Computed values

rock salt lithium chloride (space group Fm-3m), at 6 gigapascals; r²SCAN; calculated direct gap Eg,dir: 8.114 eV [lab value: LiCl (NaCl structure, Fm-3m) at ambient pressure: band gap 9.3 eV]
BeZnS2 (space group R3m), +1.5% uniaxial deformation along [0001]; GGA-PBEsol; calculated direct gap Eg,dir: 3.064 eV
zinc-blende AlAs (space group F-43m), +1% uniaxial strain along [001]; GW (G0W0@PBE); calculated direct gap Eg,dir: 2.907 eV [lab value: unstrained AlAs (F-43m): smallest direct gap 3.13 eV]
3C-SiC (space group F-43m), +2% uniaxial strain along [110], other dimensions held; PBE+D3(BJ); calculated direct gap Eg,dir: 4.393 eV [lab value: unstrained SiC (3C, F-43m): smallest direct gap 6.0 eV (298 K)]
KO3Br (space group R3m), ε_biax = +2.4% in the (0001) plane; LDA; calculated direct gap Eg,dir: 3.726 eV
rock salt strontium selenide, under uniaxial strain of +1.5% in the [001] direction, other dimensions fixed; GW (G0W0@PBEsol); calculated direct gap Eg,dir: 4.079 eV [lab value: unstrained SrSe (NaCl structure, Fm-3m): smallest direct gap 4.47 eV (2 K, at X)]
antifluorite Li2S (space group Fm-3m), at 6 GPa; HSE; calculated direct gap Eg,dir: 6.101 eV
fluorite ceria, ε_biax = -1.5% in the (001) plane; HSEsol; calculated direct gap Eg,dir: 3.724 eV [lab value: unstrained CeO2 (cubic fluorite, Fm-3m): smallest direct gap 3.27 eV (powder, UV-vis absorption)]
BeHgS2 (space group R3m), under uniaxial strain of +3.6% in the [0001] direction, other dimensions fixed; HSE06@PBE; calculated direct gap Eg,dir: 1.524 eV
rock-salt NaF (space group Fm-3m), +0.5% biaxial strain in the (001) plane; GW (G0W0@PBE); calculated direct gap Eg,dir: 10.51 eV [lab value: unstrained NaF (Fm-3m): optical gap 10.71 eV]
rock salt sodium chloride (space group Fm-3m), +1.6% uniaxial deformation along [110]; GW (G0W0@PBE); calculated direct gap Eg,dir: 7.990 eV [lab value: unstrained NaCl (Fm-3m): band gap 9.0 eV (approximate value)]
GeSiC2 (space group R3m), under biaxial strain of +3% in the (0001) plane, other dimensions fixed; optB88-vdW; calculated direct gap Eg,dir: 1.649 eV
SrGaSnH (space group P3m1), +4.5% uniaxial deformation along [0001]; LDA; calculated direct gap Eg,dir: 0.349 eV
CaCd2P2 (space group P-3m1), ε_biax = +1.2% in the (0001) plane; PBE0@PBE; calculated direct gap Eg,dir: 2.199 eV [lab value: unstrained CaCd2P2 (P-3m1): band gap 1.58 eV (powder, photoluminescence)]
galena (PbS) (space group Fm-3m), -1.5% biaxial strain in the (001) plane; GW (G0W0@PBE); calculated direct gap Eg,dir: 0.562 eV [lab value: unstrained PbS (rocksalt, Fm-3m): smallest direct gap 0.41 eV (300 K, direct)]
2H-tin disulfide (space group P-3m1), -2.25% uniaxial deformation along [1-100]; HSE06@PBE; calculated direct gap Eg,dir: 2.676 eV [lab value: unstrained SnS2 (P-3m1): smallest direct gap 2.88 eV (optical measurement)]
PbGeSeTe (space group R3m); GGA-PBEsol; calculated direct gap Eg,dir: 0.399 eV
ScAlN2 (space group P-4m2); WC; calculated direct gap Eg,dir: 2.864 eV
alpha-magnesium antimonide, at 2 gigapascals; GW (G0W0@PBE); calculated direct gap Eg,dir: 1.721 eV
Rb2NaRhF6 (space group Fm-3m); HSE; calculated direct gap Eg,dir: 4.476 eV
zinc-blende GaAs (space group F-43m); GGA-PBEsol; calculated direct gap Eg,dir: 0.428 eV [lab value: band gap 1.42 eV (zincblende, 300 K, spectroscopic ellipsometry)]
Ag2PtCl6 (space group Fm-3m), on the lattice of K2PtCl6; HSE06@PBE; calculated direct gap Eg,dir: 3.030 eV
Si2GeSn (space group P-4m2); B3PW91; calculated direct gap Eg,dir: 1.368 eV
BN (boron nitride) (space group P-6m2), ε_biax = -3% in the (0001) plane; GW (G0W0@PBE); calculated direct gap Eg,dir: 6.440 eV [lab value: BN (hexagonal (layered), P63/mmc): smallest direct gap 6.42 eV (film, 300 K, photocurrent excitation spectroscopy)]
zinc blende beryllium selenide (space group F-43m), +1.2% uniaxial deformation along [110]; SCAN; calculated direct gap Eg,dir: 4.910 eV [lab value: unstrained BeSe (zincblende, F-43m): smallest direct gap 5.5 eV (direct gap at zone centre)]
zinc-blende ZnSe (space group F-43m), -1.6% uniaxial strain along [001]; RPBE+D3; calculated direct gap Eg,dir: 1.381 eV [lab value: ZnSe (F-43m): band gap 2.7 eV (p-type)]
NaSbF6 (sodium hexafluoroantimonate) (space group Fm-3m), at 6 gigapascals; PBE0@PBE; calculated direct gap Eg,dir: 8.824 eV
TeO3 (space group R-3c); r²SCAN (remark: doubtful); calculated direct gap Eg,dir: 1.965 eV
Al2AsSb (space group P-4m2); GGA-PBE; calculated direct gap Eg,dir: 0.831 eV
cubic BaF2 (space group Fm-3m), -1% biaxial strain in the (111) plane; B3LYP; calculated direct gap Eg,dir: 9.259 eV [lab value: unstrained BaF2 (Fm-3m): smallest direct gap 11.0 eV (far-UV reflectance)]
InOF (indium oxyfluoride) (space group R-3m); GGA-PBE; calculated direct gap Eg,dir: 1.721 eV
RbN3 (space group P4/mmm), +3% biaxial strain in the (100) plane; PBEsol0; calculated direct gap Eg,dir: 5.551 eV